1. Re3MoO12 (No. 65), H_O defect (site 5 of 7), 4.17% H-doped: LDA unit-cell edge length a 7.504 Å, cell parameter along the b axis 15.01 Å, lattice parameter c 3.748 Å, average of the 2 shortest interatomic distances from the doping site 1.896 Å, ΔV_atom/V_atom -0.274 %
2. Hf2Zr3TiN6 (P3m1), O substituting for N (site 6 of 6), 16.7% O: PBEsol unit-cell edge length a 3.162 Å, lattice parameter c 15.61 Å, average of the 6 shortest interatomic distances from the doping site 2.309 Å, ΔV_atom/V_atom 0.056 %
3. NbWTi2O8 (No. 6), F_O defect (site 7 of 8), 6.25% F-doped: PBEsol unit-cell edge length a 4.755 Å, cell parameter along the b axis 2.906 Å, lattice parameter c 9.536 Å, average of the 3 shortest interatomic distances from the doping site 2.132 Å, ΔV_atom/V_atom 0.828 %
4. SrCuP (No. 194): PBEsol unit-cell edge length a 4.059 Å, lattice parameter c 8.433 Å; vs experimental value: a = 4.146, c = 8.376 Å (X-ray diffraction)
5. Zr4CuHg (No. 123): PBE unit-cell edge length a 3.205 Å, lattice parameter c 12.25 Å, ρ 8.306 g cm⁻³, mean NN distance 3.001 Å, shortest interatomic distance 2.854 Å
6. zinc silicon diphosphide (ZnSiP2) (No. 156): PBE unit-cell edge length a 3.791 Å, lattice parameter c 6.288 Å, ρ 3.298 g cm⁻³, mean NN distance 2.267 Å, shortest interatomic distance 2.193 Å; vs experimental value: ZnSiP2 (I-42d): density 3.39 g/cm³ (X-ray)
7. MoAs2 (C2/m), Ta substituting for Mo, 25% Ta: PBEsol unit-cell edge length a 9.129 Å, cell parameter along the b axis 3.307 Å, lattice parameter c 7.690 Å, average of the 11 shortest interatomic distances from the doping site 2.807 Å, ΔV_atom/V_atom 1.778 %
8. open-framework elemental silicon (Si24): PBE unit-cell edge length a 3.854 Å, cell parameter along the b axis 10.75 Å, lattice parameter c 12.75 Å; vs experimental value: a = 3.815, b = 10.684, c = 12.628 Å (single crystal, 100 K, single-crystal X-ray diffraction, on the paper's own axes)